gamma-GaSe in No. 160; PBE+D3(BJ); volume: 24.4 Å³/atom; vs observed: GaSe (P63/mmc): volume = 24.13 Å³/atom (diffraction)
zirconium titanium oxide ZrTiO4 in No. 119; PBE; volume: 13.2 Å³/atom
cadmium arsenide CdAs2 in No. 98; PBEsol; volume: 24.6 Å³/atom
CoNiGeSi in No. 4; PBE; volume: 12.0 Å³/atom
zinc cadmium sulfide ZnCdS2 in No. 115; PBEsol; volume: 21.8 Å³/atom
VW2Si4Ge2 in Cm; MACE-MPA-0 (machine-learned potential); volume: 13.9 Å³/atom
CdO in F-43m; optB88-vdW; volume: 17.0 Å³/atom; vs observed: CdO (Fm-3m): volume = 12.94 Å³/atom (diffraction)
rock-salt PbSe in Fm-3m; LDA; volume: 27.4 Å³/atom; vs observed: volume = 28.71 Å³/atom (diffraction)
wolframite-type ScTaO4 in No. 13; MACE-MPA-0+D3(BJ) (machine-learned potential); volume: 11.8 Å³/atom
indium aluminum gallium nitride In2Al3GaN6 in No. 8; PET-OMAD-S (machine-learned potential); volume: 12.1 Å³/atom
NbNO in No. 109; PET-MAD-S 1.6+D3(BJ) (machine-learned potential); volume: 12.9 Å³/atom; vs observed: NbNO (P21/c): volume = 10.65 Å³/atom (diffraction)
hcp Mg in P63/mmc; LDA; volume: 21.6 Å³/atom; vs observed: volume = 23.24 Å³/atom (diffraction)
TaZrN in P4/nmm; PBEsol; volume: 14.5 Å³/atom
indium gallium telluride In2GaTe4 in No. 156; LDA; volume: 32.5 Å³/atom
face-centered cubic Pd; PBEsol; volume: 14.5 Å³/atom; vs observed: volume = 14.75 Å³/atom (diffraction)
HfZr2TiSe8 in P2/m; r2SCAN+D3(BJ); volume: 24.5 Å³/atom
MoSi3C4 in No. 215; PBE (remark: not the ground state); volume: 11.4 Å³/atom
SnGeSi2O8 in Imm2; PBEsol; volume: 9.3 Å³/atom
Sr3CaZn2W2O12 in No. 1; LDA; volume: 11.9 Å³/atom
gallium aluminum antimonide GaAl2Sb3 in No. 156; MACE-MPA-0+D3(BJ) (machine-learned potential); volume: 28.9 Å³/atom
cubic perovskite YAlO3 in Pm-3m; PBE; volume: 10.2 Å³/atom; vs observed: YAlO3 (P63/mmc): volume = 12.34 Å³/atom (diffraction)
Pb4Se3S in No. 221; PET-OMat-S (machine-learned potential); volume: 29.3 Å³/atom
magnesium beryllium arsenide MgBe2As2 in No. 164; PET-OMAD-S (machine-learned potential); volume: 15.7 Å³/atom
Hf-Zr compound HfZr3 in No. 194; PET-MAD-S 1.6 (machine-learned potential); volume: 23.4 Å³/atom